With MACE-MPA-0 (machine-learned potential), we obtain for AuCs2SbI6 [P4/mmm] (remark: without LO-TO splitting) a highest zone-center phonon of 106 cm-1. Calculations on AuSbSe2 [C2/m] with MACE-MPA-0 (machine-learned potential) (remark: doubtful: it relaxed to a cell whose proportions differ from the given one's by over 8%; without LO-TO splitting) yield a highest zone-center phonon of 149 cm-1. Experimentally, unstrained SrTiO3 (cubic perovskite, Pm-3m) has a highest zone-centre phonon of 546 cm⁻¹ (earlier experimental reports). Calculations on cubic SrTiO3 [Pm-3m] (+2.4% biaxial strain in the (001) plane) with PBEsol (remark: without LO-TO splitting) yield a highest zone-center phonon of 534 cm-1. As measured, MgTiO3 (R-3) has a highest zone-centre phonon of 714 cm⁻¹ (powder, 293 K, Raman spectroscopy). Calculations on MgTiO3 [Imma] with CHGNet 0.3.0 (machine-learned potential) (remark: without LO-TO splitting) yield a highest zone-center phonon of 678 cm-1. With LDA, we obtain for InAl2P3 [P3m1] (remark: without LO-TO splitting) a highest zone-center phonon of 443 cm-1. With rev-vdW-DF2, we obtain for ScHO2 [Cmc21] (under an applied pressure of 2 GPa) (remark: without LO-TO splitting) a highest zone-center phonon of 2990 cm-1. With PBE, we obtain for hcp Fe [P63/mmc] (+1.5% biaxial strain parallel to (10-10)) (remark: doubtful; without LO-TO splitting) a highest zone-center phonon of 296 cm-1. Calculations on Mg2Pb [Fm-3m] (-2% uniaxial strain along [110]) with EAM (force field) (remark: without LO-TO splitting) yield a highest zone-center phonon of 160 cm-1. Calculations on CuAu-ordered InGaSb2 [P-4m2] (+2% biaxial strain in the (001) plane) with PBEsol (remark: without LO-TO splitting) yield a highest zone-center phonon of 197 cm-1. Calculations on an isolated sheet of SnO (in-plane εxx = εyy = +1%) with PET-OMAD-S (machine-learned potential) (remark: doubtful: it relaxed to a cell whose proportions differ from the given one's by over 8%; without LO-TO splitting) yield a highest zone-center phonon of 564 cm-1. Calculations on chalcopyrite SnBeAs2 (+1% [110] uniaxial strain) with PBEsol (remark: without LO-TO splitting) yield a highest zone-center phonon of 527 cm-1. Calculations on PbZnTe2 [P63mc] with LDA (remark: without LO-TO splitting) yield a highest zone-center phonon of 201 cm-1.